DFT results

| formula | space group | system | observed | method | remark | calculated E_gap [eV] |
|---|---|---|---|---|---|---|
| Sc2ZrN | Immm | - | - | HSE06 | - | 0.00 |
| B20 NiSi | P213 | +2.4% uniaxial strain along [111], other dimensions held | unstrained NiSi (Pnma): band gap 0 eV (a metal, no gap) | HSE06 | - | 0.00 |
| In2GaNSb2 | P3m1 | +3% biaxial strain in the (11-20) plane, other dimensions held | - | HSE06 | - | 0.00 |
| Ta2TiN3 | P-62c | - | - | LAK | - | 0.00 |
| CdMg2O4Zn | R3m, rhombohedral | - | - | PBEsol | - | 1.48 |
| Pt7Cu | Fm-3m | - | - | LDA (VWN) | - | 0.00 |
| FeO3Ti | Amm2, orthorhombic | - | - | HISS | doubtful | 2.64 |
| Al2AsSb | I-42d, tetragonal | +1.2% (001) biaxial strain | - | HSE06 | - | 1.72 |
| AgInMg2Te4 | I-42m, tetragonal | - | - | LMBJ | - | 1.93 |
| HfS2 (hafnium disulfide) | R-3m, rhombohedral | -1% uniaxial strain parallel to [0001] | unstrained HfS2 (1T layered, P-3m1): band gap 2.0 eV | GW (G₀W₀@r²SCAN) | doubtful: the step to a band edge, which was taken from another method's bands, may not hold here | 2.17 |
| TaPd2 | Immm | -1.5% uniaxial strain along [001] | - | rVV10 | - | 0.00 |
| AlAs5Ga2In2 | Imm2, orthorhombic | - | - | HSE06 | - | 1.08 |
| hexagonal magnesium diboride | - | -1.5% uniaxial strain parallel to [11-20] | unstrained MgB2 (P6/mmm): band gap 0 eV (a metal, no gap) | TPSS | - | 0.00 |
| CNRuTi | Pmm2, orthorhombic | - | - | HISS | - | 0.00 |
| K4Li2Na2SeTe3 | Fmm2, orthorhombic | - | - | HSE06 | - | 3.01 |
| CaINSr | P6_3mc, hexagonal | - | - | r²SCANh | - | 3.18 |
| BNZr3 | R32, rhombohedral | at the lattice parameters of Zr3CN | - | LDA | - | 0.00 |
| Al3As2B2P3 | R3m, rhombohedral | -0.75% (0001) biaxial strain | - | HSE06 | - | 0.96 |
| Ti2W | I4/mmm, tetragonal | -3% (001) biaxial strain | - | r²SCAN+SOC | - | 0.00 |
| N3TaTi2 | R32, rhombohedral | - | - | HSE06 | - | 0.00 |
| Rh2O3(II)-type indium oxide | - | -0.75% uniaxial strain parallel to [010] | unstrained In2O3 (Ia-3): optical gap 3.7 eV (roughly, the onset of strong absorption, above a weak onset, at an unstated temperature) | sX-LDA | - | 2.30 |
| AlCu2Ta | Cmmm, orthorhombic | - | - | PBEsol | - | 0.00 |
| S2Sn2SrTe | C2, monoclinic | - | - | HSE06 | - | 0.76 |
| zinc-blende cadmium sulfide | - | +1% (111) biaxial strain | unstrained CdS (zincblende, F-43m): band gap 2.53 eV (0 K, direct) | WC | - | 0.86 |
| AlMg2Si | Amm2, orthorhombic | - | - | LDA | - | 0.00 |
| ZrTiTe4Br4 | C2 | - | - | LDA | - | 0.00 |
| HfAgNiCu | Pmmm | on the lattice of HfRhNiCu | - | MS-PBEl | - | 0.00 |
| Cl2HgO2Sn2 | C2/m, monoclinic | - | - | HSE06 | - | 2.93 |
| SSeZn2 | P3m1, trigonal | +2.25% uniaxial strain parallel to [0001] | - | LDA | - | 1.37 |
| Al2O3 (alumina) | R3m, rhombohedral | -1.5% (0001) biaxial strain | unstrained Al2O3 (phase not stated): band gap 8.7 eV | WC | - | 4.26 |
| cubic double perovskite strontium aluminum tantalate | - | +2% (110) biaxial strain | - | r²SCANh | - | 4.82 |
| AlN4Y3 | R3m, rhombohedral | - | - | HSE06 | - | 2.58 |